Simulation summary

the ruthenium selenide RuSe₂ in #12 was studied in r2SCAN+D3(BJ), where its calculated widest gap near the Fermi level equals 0.291 eV and its calculated gap between filled and empty levels equals 0.291 eV. In the lab, RuSe2 (Pa-3) shows an optical gap of 1.0 eV (298 K).

A substitutional hafnium impurity at the tantalum site (HfTa) in tantalum cobalt silicide TaCoSi in #216 (1 out of 8) was studied in rVV10, where its calculated widest gap near the Fermi level equals 1.202 eV and its calculated gap between filled and empty levels equals 0.000 eV.

Within evGW0@r2SCAN, the cesium gold tin sulfide Cs₂Au₂SnS₄ in #15 is found to have a calculated widest gap near the Fermi level of 3.875 eV and a calculated gap between filled and empty levels of 3.875 eV.

Within HSE06, a substitutional gallium impurity at the platinum site (GaPt) in strontium cobalt platinum oxide Sr₃CoPtO₆ in #167 (1 out of 4) (remark: doubtful) is found to have a calculated widest gap near the Fermi level of 1.639 eV.

Within GW (G₀W₀@PBE), a substitutional niobium impurity at the copper site (NbCu) in 3R β-CuCNS (1 out of 8) is found to have a calculated widest gap near the Fermi level of 1.355 eV and a calculated gap between filled and empty levels of 1.209 eV. Experimentally, undoped CuCNS (beta, hexagonal (rhombohedral), R3m) has a band gap of 3.6 eV (powder, UV-visible absorption).

A substitutional tin impurity at the lanthanum site (SnLa) in barium lanthanum tantalum oxide Ba₂LaTaO₆ in #148 (1 out of 4) was studied in HSE06, where its calculated widest gap near the Fermi level equals 1.716 eV, its net spin moment of the cell equals 1 μB and its largest spin moment on one atom equals 0.463 μB.

A substitutional germanium impurity at the bismuth site (GeBi) (site 2 of 2) in KNaBi₂Ti₄O₁₂ in #38 (1 out of 4) was studied in LDA (remark: doubtful), where its calculated widest gap near the Fermi level equals 0.718 eV.

A substitutional mercury impurity at the zinc site (HgZn) in CdZnSi₂As₄ in #82 (1 out of 8) was studied in r2SCAN, where its calculated widest gap near the Fermi level equals 1.183 eV and its calculated gap between filled and empty levels equals 1.183 eV.

Tl₂CuAsO₄ in #4 was studied in TM, where its calculated widest gap near the Fermi level equals 1.681 eV and its calculated gap between filled and empty levels equals 1.681 eV.

A substitutional rhenium impurity at the molybdenum site (ReMo) (next to 4 S and 2 Te) in a sheet of Mo₂S₃Te (1 out of 12) was studied in HSE06, where its calculated widest gap near the Fermi level equals 1.440 eV and its calculated gap between filled and empty levels equals 0.000 eV.

Within vdW-DF2, a neutral Ga vacancy in YGaF6 in Fm-3m (32-atom cell) is found to have a calculated widest gap near the Fermi level of 5.796 eV and a calculated gap between filled and empty levels of 0.130 eV.

A substitutional manganese impurity at the vanadium site (Mn(V)) in α-V₂O₅ (6.25% Mn doping) was studied in r2SCAN0 (remark: doubtful: the cell isn't fully relaxed), where its calculated widest gap near the Fermi level equals 4.481 eV, its calculated gap between filled and empty levels equals 4.481 eV, its net spin moment of the cell equals 2 μB and its largest spin moment on one atom equals 2.639 μB. Experiment gives undoped V2O5 (Pmmn) a band gap of 2.1 eV.

the strontium copper fluoride SrCuF₄ in #140 was studied in HSE06 (remark: doubtful), where its calculated widest gap near the Fermi level equals 5.251 eV.

the magnesium mercury zinc telluride MgHgZn₄Te₆ in #8 was studied in HSE06, where its calculated widest gap near the Fermi level equals 1.648 eV and its calculated gap between filled and empty levels equals 1.648 eV.

A neutral oxygen interstitial defect (Oᵢ) in Pb₆Cd₂SeTe₇ in #6 (cell size N_atoms = 32) was studied in evGW0@PBEsol, where its calculated widest gap near the Fermi level equals 0.850 eV and its calculated gap between filled and empty levels equals 0.850 eV.

Within HSE06+D3(BJ), I substituting for S in ZrSn2S6 in P-31m (1 in 18) is found to have a calculated widest gap near the Fermi level of 1.446 eV and a calculated gap between filled and empty levels of 0.000 eV.